DFT results

P2Se3 in P-3m1 was studied in vdW-DF3-opt2 (remark: without LO-TO splitting), where its top optical phonon equals 359 cm⁻¹.

Within GGA-PBEsol, sellaite (MgF₂) ((001) plane strained biaxially by -2%) (remark: without LO-TO splitting) is found to have a top optical phonon of 534 cm⁻¹. In the lab, unstrained MgF2 (rutile, P42/mnm) shows a highest zone-centre phonon of 511.2 cm⁻¹ (single crystal, 300 K, Raman spectroscopy).

Nb₂Ni₃ in No. 139 was studied in PET-OMat-S (machine-learned potential) (remark: without LO-TO splitting), where its top optical phonon equals 229 cm⁻¹.

Sc₃TlO in No. 221 was studied in GGA-PBEsol (remark: without LO-TO splitting), where its top optical phonon equals 468 cm⁻¹.